First-principles data

Pd$_{2}$NCl in P$\bar{4}$m2, No. 115, constrained to the Pt$_{2}$NCl lattice; LDA; polycrystalline shear modulus in the Voigt-Reuss-Hill approximation 21.78 GPa; modulus of elasticity (Hill average) 61.83 GPa; stiffness matrix element C11 202.2 GPa; stiffness matrix element C12 54.93 GPa; stiffness matrix element C13 100.1 GPa; stiffness matrix element C33 270.6 GPa
Hf$_{2}$Zr$_{2}$NbO$_{10}$ in R$\bar{3}$m, No. 166; MACE-MPA-0 (machine-learned potential); polycrystalline shear modulus in the Voigt-Reuss-Hill approximation 95.94 GPa; modulus of elasticity (Hill average) 255.3 GPa; stiffness matrix element C11 381.5 GPa; stiffness matrix element C12 160.2 GPa; stiffness matrix element C13 217.7 GPa; stiffness matrix element C33 308.5 GPa
TaHfSi2 in P21/m; PET-MAD-S 1.6 (machine-learned potential); polycrystalline shear modulus in the Voigt-Reuss-Hill approximation 107.5 GPa; modulus of elasticity (Hill average) 267.0 GPa
chalcopyrite silver gallium selenide; r2SCAN; polycrystalline shear modulus in the Voigt-Reuss-Hill approximation 17.22 GPa; modulus of elasticity (Hill average) 46.98 GPa; stiffness matrix element C11 76.64 GPa; stiffness matrix element C12 50.24 GPa; stiffness matrix element C13 50.01 GPa; vs expt.: C11 80.1 GPa (inelastic neutron scattering), C12 51.6 GPa (inelastic neutron scattering), C13 52.6 GPa (inelastic neutron scattering)
K$_{2}$LaAlTe$_{4}$ in C2/m, No. 12; PBE; polycrystalline shear modulus in the Voigt-Reuss-Hill approximation 14.84 GPa; modulus of elasticity (Hill average) 37.43 GPa; Poisson's ratio from the Hill-averaged bulk and shear moduli 0.261; isotropic aggregate V$_{P}$ 3.247 km/s; polycrystalline shear wave velocity 1.845 km/s
rock-salt BaS in Fm-3m; MACE-MPA-0+D3(BJ) (machine-learned potential); polycrystalline shear modulus in the Voigt-Reuss-Hill approximation 26.63 GPa; modulus of elasticity (Hill average) 66.89 GPa; stiffness matrix element C11 99.50 GPa; stiffness matrix element C12 18.72 GPa; stiffness matrix element C44 20.03 GPa; Poisson's ratio from the Hill-averaged bulk and shear moduli 0.256
indium nitride (InN) in P6$_{3}$/mmc, No. 194; PET-OMAD-S (machine-learned potential); polycrystalline shear modulus in the Voigt-Reuss-Hill approximation 42.82 GPa; modulus of elasticity (Hill average) 118.0 GPa; energy relative to wurtzite 333.0 meV per atom; Poisson's ratio from the Hill-averaged bulk and shear moduli 0.379
aluminum phosphide (AlP) in F$\bar{4}$3m, No. 216, constrained to the AlAs lattice; optB88-vdW; polycrystalline shear modulus in the Voigt-Reuss-Hill approximation 44.91 GPa; modulus of elasticity (Hill average) 102.2 GPa; stiffness matrix element C11 92.94 GPa; stiffness matrix element C12 24.18 GPa; stiffness matrix element C44 53.70 GPa
ordered AlAs$_{0.5}$Sb$_{0.5}$ in R3m, No. 160; PET-OMat-S (machine-learned potential); polycrystalline shear modulus in the Voigt-Reuss-Hill approximation 32.38 GPa; modulus of elasticity (Hill average) 81.67 GPa; stiffness matrix element C11 104.5 GPa; stiffness matrix element C12 34.50 GPa; stiffness matrix element C13 29.91 GPa; stiffness matrix element C33 114.9 GPa
TaNiSi$_{2}$ in Pmm2, No. 25; PET-OMat-S (machine-learned potential); polycrystalline shear modulus in the Voigt-Reuss-Hill approximation 49.02 GPa; modulus of elasticity (Hill average) 133.7 GPa
wurtzite aluminum antimonide in P6$_{3}$mc, No. 186; PET-OMAD-S (machine-learned potential); polycrystalline shear modulus in the Voigt-Reuss-Hill approximation 26.80 GPa; modulus of elasticity (Hill average) 68.67 GPa; stiffness matrix element C11 89.39 GPa; stiffness matrix element C12 35.98 GPa; stiffness matrix element C13 28.92 GPa; stiffness matrix element C33 104.4 GPa; vs expt.: AlSb (zincblende, F-43m): shear modulus 31.1 GPa (isotropic polycrystal average), Young's modulus 79.4 GPa (isotropic polycrystal average)
gallium antimonide (GaSb), constrained to the InSb lattice; r2SCAN; polycrystalline shear modulus in the Voigt-Reuss-Hill approximation 24.02 GPa; modulus of elasticity (Hill average) 48.76 GPa; stiffness matrix element C11 43.39 GPa; stiffness matrix element C12 3.44 GPa; stiffness matrix element C44 27.17 GPa; Poisson's ratio from the Hill-averaged bulk and shear moduli 0.015; vs expt.: unstrained GaSb (sphalerite, F-43m): Young's modulus 76 GPa, Poisson's ratio 0.3; unstrained GaSb (zincblende, F-43m): shear modulus 35.4 GPa (isotropic polycrystal average)
Ga$_{5}$AlN$_{6}$ in R3, No. 146; GFN1-xTB (tight binding); polycrystalline shear modulus in the Voigt-Reuss-Hill approximation 52.01 GPa; modulus of elasticity (Hill average) 132.5 GPa; stiffness matrix element C11 174.3 GPa; stiffness matrix element C12 64.73 GPa; stiffness matrix element C13 50.28 GPa; stiffness matrix element C33 199.0 GPa
zincblende yttrium nitride; PBEsol; polycrystalline shear modulus in the Voigt-Reuss-Hill approximation 31.94 GPa; modulus of elasticity (Hill average) 87.99 GPa; energy difference ΔE vs. the rock salt (B1) structure 308.7 meV per atom; Poisson's ratio from the Hill-averaged bulk and shear moduli 0.377; isotropic aggregate V$_{P}$ 5.817 km/s
MoNi$_{3}$Ge$_{2}$Si$_{2}$ in Pm, No. 6; PET-OMat-S (machine-learned potential); polycrystalline shear modulus in the Voigt-Reuss-Hill approximation 44.93 GPa; modulus of elasticity (Hill average) 122.8 GPa
In$_{6}$NP$_{5}$ in C222, No. 21; GFN1-xTB (tight binding); polycrystalline shear modulus in the Voigt-Reuss-Hill approximation 25.43 GPa; modulus of elasticity (Hill average) 67.67 GPa; Poisson's ratio from the Hill-averaged bulk and shear moduli 0.331; Vickers hardness (empirical model) 3.839 GPa; isotropic aggregate V$_{P}$ 4.594 km/s; polycrystalline shear wave velocity 2.311 km/s